Simulation summary

Task: estimate the HISS+SOC result for dipotassium oxide (#166).
Answer: electron effective mass 0.79 m_e

Q: What does HSE06 hybrid DFT give for Cr$_{5}$NiTe$_{8}$ (#10) (-0.5% biaxial strain in the (001) plane) (remark: doubtful)?
A: The magnetic moment is 1.01 μB/atom.

Q: What does r2SCAN meta-GGA give for Co$_{7}$V$_{3}$ (#12) (+1% biaxial strain in the (100) plane)?
A: The volume is 10.9 Å³/atom.

Task: estimate the r2SCAN meta-GGA result for tantalum phosphide (#109) (+1% uniaxial strain along [001]).
Answer: theoretical band gap 0.00 eV
When unstrained TaP (I41md) is measured, the band gap is 0 eV (metallic, no gap).

Task: estimate the HSE06 hybrid DFT result for AgBa$_{4}$NiO$_{8}$ (#65).
Answer: largest spin moment on one atom 0.136 μB

Task: estimate the PET-OMat-S (machine-learned potential) result for Co$_{2}$Ti$_{5}$ (#15).
Answer: lowest optical phonon at the zone centre (negative if imaginary) 51.61 cm⁻¹

Task: estimate the HSE06 hybrid DFT result for Co$_{20}$FeMnNi$_{2}$ (#38).
Answer: density of states within about 0.4 eV of the Fermi level 0.347 states/eV per atom, spin polarisation near the Fermi level -43.14 % and largest spin moment on one atom 3.602 μB

Q: What does r2SCAN meta-GGA give for CrH$_{6}$Rb$_{3}$ (#225)?
A: The shear modulus (Hill average) is 13.85 GPa, the Young's modulus (Hill average) is 34.56 GPa, the elastic constant C11 is 50.73 GPa, the elastic constant C12 is 8.82 GPa, the elastic constant C44 is 10.44 GPa and the largest spin moment on one atom is 2.339 μB.

Q: What does HSE06+D3(BJ) give for PtS$_{6}$V$_{2}$ (#12) (at 6 GPa)?
A: The density of states within about 0.2 eV of the Fermi level is 0.109 states/eV per atom.

Q: What does GW (G0W0@r2SCAN) give for Ga$_{5}$InP$_{4}$Sb$_{2}$ (#25)?
A: The theoretical band gap is 1.14 eV.

Q: What does DFT (PBEsol) give for Y2CrMoCSi2 (Cm)?
A: The density of states within about 0.2 eV of the Fermi level is 0.346 states/eV per atom.

Q: What does r2SCAN+D3(BJ) give for C$_{6}$H$_{7}$NO$_{3}$ (#11) (at 1.5 GPa)?
A: The electron effective mass is 2.59 m_e.

Q: What does DFT (PBEsol) give for AlC$_{2}$InV$_{4}$ (#187) (at 3 GPa)?
A: The density of states within about 0.2 eV of the Fermi level is 0.586 states/eV per atom.

Q: What does r2SCAN meta-GGA give for Al$_{12}$CoPt$_{3}$ (#123) (remark: doubtful: it includes the strain energy of another functional's geometry)?
A: The formation energy is -0.43 eV/atom.

Q: What does r2SCAN meta-GGA give for CP$_{2}$Si (#4)?
A: The density is 2.939 g/cm³, the mean distance to the nearest neighbour is 1.871 Å, the lattice constant a is 6.657 Å, the lattice constant b is 5.605 Å, the lattice constant c is 6.928 Å and the β of the conventional cell is 116.8 °.

Q: What does GW (G0W0@LDA) give for cubic CsPbCl3 (Pm-3m) (-2% biaxial strain in the (001) plane)?
A: The theoretical smallest direct gap is 2.817 eV.